monoclinic Pb4SSeTe2 (space group P2/m, No. 10) by DFT-PBE (remark: doubtful) → directional harmonic mean hole mass ⟨1/m_h*⟩⁻¹ 0.129 m_e
monoclinic hafnium titanate (space group P2_1/m, No. 11) by DFT (LDA) (remark: doubtful: it includes the strain energy of another functional's geometry) → formation energy from the elements -3.6 eV per atom; vs lab value: HfTiO4 (orthorhombic alpha-PbO2 type, disordered, Pbcn): formation enthalpy -2034 kJ/mol (powder, 298 K, oxide-melt solution calorimetry with tabulated oxide enthalpies)
monoclinic SnTaSe2Te2 (space group Cm, No. 8) by r2SCAN+D3(BJ) → mean atomic volume 27 Å^3/atom
L12 TaCo3 (space group Pm-3m, No. 221) by DFT-PBEsol (remark: without LO-TO splitting) → highest optical phonon frequency at Γ 267 1/cm
trigonal Cu2InAlO4 (space group P-3m1, No. 164) by WC → effective mass of electrons 0.48 m_e
monoclinic In2Ga3AlAs6 (space group Cm, No. 8) by DFT-PBEsol → shortest As–X distance (X in the first shell) 2.427 Å, maximum distance from As to its first-shell neighbors 2.624 Å
tetragonal GaSc4N5 (space group I4/m, No. 87) by PET-MAD-S 1.6 (machine-learned potential) → arithmetic mean of the Voigt and Reuss shear moduli 142.8 GPa, Hill-averaged Young's modulus 345.4 GPa, c11 371.8 GPa, c12 123.4 GPa, c13 106.0 GPa, c33 368.0 GPa
orthorhombic ZrSi2O6 (space group C222, No. 21) by SCAN → calculated E_g^dir 5.728 eV
MnFePtNi9 (space group Amm2), +1.2% biaxial strain in the (001) plane by SevenNet-0 (machine-learned potential) → strain energy 2.998 meV per atom, average in-plane stress (tensile positive) 3.477 GPa
monoclinic MnCoSb4 (space group P2/m, No. 10) by DFT-PBEsol → formation energy from the elements -0.1 eV per atom
tetragonal BaCuPbO4 (space group I4mm, No. 107) by DFT-PBEsol → density of electronic states g(E) within roughly 0.2 eV on either side of the Fermi level 0.382 states/eV per atom
rhombohedral Cd2Ge2N3Br3 (space group R3, No. 146), using the Cd2Ge2N3Cl3 cell parameters by DFT-HSE06 → calculated E_g^dir 1.127 eV